Calculated properties

## LaSbO4 (space group C2/c)
TM results
atomic volume: 14 Å^3/atom

## ZnAgRbS$_2$ (space group C2/c)
PET-OMat-S+D3(BJ) (machine-learned potential) results
atomic volume: 23 Å^3/atom

## Ba4Li3AgAs4 (space group Imm2)
HSE06 results
computed band gap: 1.3 eV

## Hg$_2$Ge$_2$P$_3$Bi (space group C2)
PBEsol results
lowest q = 0 optical phonon frequency ν$_{opt}$ (minus sign if imaginary): 24.56 cm^-1

## LaZn (space group Pm-3m)
PBEsol results
atomic volume: 25 Å^3/atom
experimental value: volume 26.37 Å³/atom (diffraction)

## In7P2As2Sb3 (space group R3m)
r2SCAN results
atomic volume: 30 Å^3/atom

## RuZr$_4$ (space group I4/m)
r2SCAN results
lowest q = 0 optical phonon frequency ν$_{opt}$ (minus sign if imaginary): 77.70 cm^-1

## Mo$_3$Nb$_2$Zr (space group P4/mmm)
r2SCAN results
ρ: 9.046 g cm⁻³
mean nearest-neighbor separation: 2.795 Å
a-axis length: 3.241 Å
lattice parameter c: 9.870 Å
average distance from the Zr site to its 8 nearest neighbors: 2.892 Å

## PbBrI (space group R-3m), external pressure of 2 GPa
HSE06+D3 results
computed minimum vertical band gap: 2.703 eV

## BeCu2GeSe3S (space group Cm)
PET-OMAD-S (machine-learned potential) results
bulk modulus B$_0$: 74 GPa

## InYSe$_2$ (space group R-3m)
r2SCAN0 results
computed minimum vertical band gap: 3.116 eV

## IrRu$_2$W (space group Cmcm)
TM results
remark: doubtful: it includes the strain energy of another functional's geometry
E$_f$: -0.2 eV/atom